First-principles data

According to PBEsol, TaV₅C₆ (C2/m, monoclinic) has a bulk modulus of 326 GPa.

At the r²SCAN+rVV10 level, Mg2AuInTe4 (I-42m) shows a V/N of 33 Å3/atom.

According to r²SCAN, the (113) surface plane of Zr₅C₄ (P1̄, triclinic) has a WF of 3.3 eV.

According to r²SCAN, the (001) surface of MgNi2O4 (I41/amd) has an Ead (intact H₂, r2SCAN) of -0.07 eV.

At the HSE06 level, MgSc2O4 (Fd-3m) shows a theoretical band gap of 5.8 eV.

According to r²SCAN, BeHgSi₂P₄ (I4̄, tetragonal) has a mass per unit volume of 4.29 g/cc, an energy above the lowest-energy combination of other phases of 36 meV/atom and a crystal binding energy relative to isolated atoms of 3.64 eV/atom.

According to r²SCAN+D4, the (001) surface of ScSbS3 (P21/m) has an ionisation energy of 5.8 eV.

At the r²SCAN level, Na8Al6Si6O25 (R3) shows a mass per unit volume of 2.20 g/cc, an energy above the lowest-energy combination of other phases of 55 meV/atom and a crystal binding energy relative to isolated atoms of 5.72 eV/atom.

According to r²SCAN+rVV10, MnGe₂S₄ (R3̄m, rhombohedral) has a mass per unit volume of 4.15 g/cc, an energy above the lowest-energy combination of other phases of 81 meV/atom, a crystal binding energy relative to isolated atoms of 3.91 eV/atom and a total DOS at the Fermi energy of 0.19 per eV per atom.

At the r²SCAN level, Hf₁₂TiN₇ (R3̄, rhombohedral) shows a bulk modulus of 186 GPa.

At the r²SCAN+rVV10 level, PrBeN (Cmcm) (remark: 4f moments left out) shows a magnetization M of 0.0 Bohr magnetons per atom.

At the r²SCAN level, ScHf₄C₃N₂ (R3̄m, rhombohedral) shows an elongation of the equilibrium morphology of 1, a degree of flatness of the equilibrium particle shape of 1, a proportion of the equilibrium particle surface occupied by the dominant facet type of 100 %, a Wulff-shape surface energy Σγ_hkl A_hkl/ΣA_hkl of 1.72 J/m2, a formation energy ΔEf for a 5 nm crystallite of -1.327 eV/atom and an ECS sphericity of 0.81.

At the HSE06 level, SrSm₂O₄ (strontium samarium oxide) (Fd3̄m, cubic) shows a mass per unit volume of 6.02 g/cc and an energy above the lowest-energy combination of other phases of 25 meV/atom.

According to r²SCAN, the (510) surface plane of Mn₃Pd₇ (C2/m, monoclinic) (remark: on (510), next to Mn and Pd) has a r2SCAN activation energy for H₂ dissociation from the gas phase of 0.368 eV, a H₂ dissociated-state energy with the fragments next to each other (r2SCAN meta-GGA) of -0.62 eV and a r2SCAN transition-state energy for H₂ dissociation of 0.37 eV.

At the r²SCAN+rVV10 level, ordered AgInTe₁.₅Se₀.₅ (C2, monoclinic) shows a mass per unit volume of 5.90 g/cc, an energy above the lowest-energy combination of other phases of 6 meV/atom and a crystal binding energy relative to isolated atoms of 3.09 eV/atom.

At the r²SCAN level, a neutral N vacancy in Hf2Zr3N4 (C2/m) (N-rich) shows a formation energy E_f of 3.6 eV.

At the HSE06 level, BaIn₂Se₄ (Fddd, orthorhombic) shows a theoretical band gap of 2.7 eV. As measured, it has a band gap of 2.62 eV (single crystal, 11 K, optical energy gap).

According to r²SCAN, CaMgGa₃ (I4̄m2, tetragonal) has an E_form of -0.4 eV/atom.

At the PBE0 level, Ba₃La₈EuF₃₂ (P1, triclinic) shows an E_form of -4.3 eV/atom.

According to r²SCAN, ZnGa3ON3 (Pmn21) has a V/N of 11 Å3/atom.

According to band alignment in G0W0 (on r²SCAN's bands), the (312) surface plane of ordered Mg₀.₂Zn₀.₈Te (I4̄, tetragonal) has a G₀W₀ ionization energy (IE) of the lowest-energy facet of 6.38 eV and an electron affinity χ at the G_0W_0 level of 3.53 eV.

At the the filling of voids (the only filling that fitted) level, Ti₄TaN₄ (I4/m, tetragonal) (element: N) shows a nitrogen atoms accommodated per host formula unit of 1.

According to r²SCAN, the (100) surface of NiB (Cmcm) (remark: on (100), next to B and Ni) has a r2SCAN activation energy for N₂ dissociation from the gas phase of 1.02 eV, an activation barrier Ea for N₂(ads) dissociation calculated with the r2SCAN functional of 0.61 eV and a N₂ dissociated-state energy with the fragments next to each other (r2SCAN meta-GGA) of -1.24 eV.

At the r²SCAN+rVV10 level, a neutral selenium vacancy in kesterite Ag₂ZnGeSe₄ (μ_Se at the Se-rich limit) shows a formation energy E_f of 1.9 eV.